1. MoSSe in P6$_{3}$mc, #186, +0.75% biaxial strain in the (0001) plane: PBE+D3(BJ) unit-cell edge length a 3.236 angstrom, lattice parameter c 12.34 angstrom, density ρ 6.146 g/cm³, mean nearest-neighbour (NN) spacing 2.449 angstrom, shortest bond length from Mo to its first coordination sphere 2.409 angstrom, longest Mo–X distance (X = first-shell neighbor) 2.529 angstrom
2. RuIr$_{2}$Co$_{3}$ in P3m1, #156: PBE total magnetic moment per atom 0.81 Bohr magnetons per atom
3. CrMn$_{2}$Se$_{3}$ in C2/m, #12: r2SCAN (remark: doubtful: it includes the strain energy of another functional's geometry) E$_{form}$ -0.75 eV per atom
4. tetragonal HfO$_{2}$: PET-OMat-S (machine-learned potential) (remark: without LO-TO splitting) ω$_{max}$(Γ) 658 cm-1; vs measured: HfO2 (monoclinic, P21/c): highest zone-centre phonon 774 cm⁻¹ (highest Raman-active mode, Raman spectroscopy)
5. awaruite (Ni$_{3}$Fe): vdW-DF-C09 total magnetic moment per atom 1.18 Bohr magnetons per atom; vs measured: saturation moment per atom 1.2 μB (Cu3Au type, ordered, approximate)
6. rock-salt KBr: PBE average ε$_{∞}$ 2.496, zero-frequency electronic refractive index (directional average) 1.580, linear birefringence (e-ray index minus o-ray index) 0.000; vs measured: electronic permittivity 2.3 (square of refractive index), refractive index 1.54 (infrared window material)
7. HgZnS2 in Cm: HSE06@PBE calculated band gap E$_{g}$ 1.46 eV
8. rock-salt YSb in Fm-3m, #225: r2SCAN+rVV10 bulk modulus B$_{0}$ 65 GPa; vs measured: bulk modulus 66 GPa (NaCl type)
9. ordered PbS$_{0.4}$Se$_{0.4}$Te$_{0.2}$ in I4mm, #107, I4mm order with 20% unlike pairs: PBEsol unit-cell edge length a 4.320 angstrom, lattice parameter c 30.65 angstrom, density ρ 8.045 g/cm³, mean nearest-neighbour (NN) spacing 2.920 angstrom
10. wurtzite CdTe: LDA (remark: without LO-TO splitting) ω$_{max}$(Γ) 153 cm-1; vs measured: CdTe (F-43m): highest zone-centre phonon 141 cm⁻¹ (Raman scattering)
11. rock-salt NaBr, -1.2% biaxial strain in the (001) plane: PBE+D3(BJ) lowest zone-center optical phonon frequency (negative if imaginary) 138.4 cm-1, average ε$_{∞}$ 2.930, zero-frequency electronic refractive index (directional average) 1.712, linear birefringence (e-ray index minus o-ray index) 0.000; vs measured: unstrained NaBr (Fm-3m): electronic permittivity 2.59; unstrained NaBr (NaCl type, Fm-3m): refractive index 1.641 (at 589 nm, 291 K)
12. RuIrO4 in P-421m, -1.5% biaxial strain in the (110) plane: r2SCAN unit-cell edge length a 4.477 angstrom, lattice parameter c 6.201 angstrom, density ρ 9.548 g/cm³, mean nearest-neighbour (NN) spacing 1.939 angstrom, shortest bond length from O to its first coordination sphere 1.911 angstrom, longest O–X distance (X = first-shell neighbor) 1.998 angstrom
13. TaNbN2 in P-6m2, +3.6% biaxial strain in the (10-10) plane, other dimensions held: PET-OMat-S (machine-learned potential) strain energy per atom 61.89 meV atom⁻¹, direction-averaged in-plane stress σ$_{ip}$ (positive for tension) 23.62 GPa
14. LaLuO3 in P3m1: SevenNet-0 (machine-learned potential) (remark: without LO-TO splitting) ω$_{max}$(Γ) 515 cm-1
15. CoCu$_{3}$ in Pmm2, #25: vdW-DF total magnetic moment per atom 0.35 Bohr magnetons per atom
16. ordered W$_{0.5}$Mo$_{0.5}$Te$_{2}$ in Cm, #8, at 3 GPa: r2SCAN+D3(BJ) unit-cell edge length a 13.74 angstrom, lattice parameter b 3.500 angstrom, lattice parameter c 6.063 angstrom, density ρ 9.096 g/cm³, mean nearest-neighbour (NN) spacing 2.703 angstrom
17. half-Heusler TiCoSb in F-43m, #216, -3% biaxial strain in the (111) plane: PBEsol atomic volume 15.9 Å³ per atom
18. cubic BaVO$_{3}$: PBE+U (remark: doubtful) atomic volume 12.6 Å³ per atom
19. ordered Hf$_{0.5}$Zr$_{0.5}$VSi$_{2}$ in Pm, #6: PBE atomic volume 15.4 Å³ per atom
20. Ag$_{3}$Cu$_{9}$Sn$_{4}$ in Pm, #6, +4.5% uniaxial strain along [001], other dimensions held: PBE (remark: doubtful) D(E) averaged from about 0.4 eV below to about 0.4 eV above E$_{F}$ 0.282 states/eV per atom, strain energy per atom 10.12 meV atom⁻¹
21. spinel Si$_{3}$N$_{4}$, at 6 GPa: r2SCAN (remark: doubtful) hole eff. mass (directional harmonic avg.) 0.770 m_0
22. V$_{2}$CN in P4/mmm, #123, -1.6% biaxial strain in the (110) plane: PET-OMat-S (machine-learned potential) strain energy per atom 10.09 meV atom⁻¹, direction-averaged in-plane stress σ$_{ip}$ (positive for tension) -11.88 GPa
23. 2H-Si$_{0.5}$Ge$_{0.5}$: Tersoff (force field) G$_{VRH}$ 56.95 GPa, isotropic Young's modulus in the Voigt–Reuss–Hill (VRH) scheme 140.1 GPa, E − E(R3) 0.400 meV atom⁻¹
24. ordered CuAl$_{0.5}$Ga$_{0.5}$O$_{2}$ in P-3m1, #164: PBE electron band mass 0.55 m_0